- Pb₂CGe (P4̄m2, No. 115): PBEsol (remark: without LO-TO splitting) highest zone-center phonon 430 cm-1
- calcium tin oxide (R3m, No. 160), at 16 GPa: HSE06@PBE calculated band gap 4.88 eV [lab value: CaSnO3 (Pnma) at ambient pressure: band gap 4.6 eV (powder, diffuse reflectance)]
- silicon disulfide (I4̄2d, No. 122), same cell size and shape as GeS₂: PBE calculated band gap 3.20 eV
- silicon dioxide (Pna2₁, No. 33): SevenNet-0 (machine-learned potential) formation energy -2.85 eV/atom [lab value: SiO2 (P3121): formation enthalpy -910.9 kJ/mol (298 K, Kubaschewski thermochemical tables)]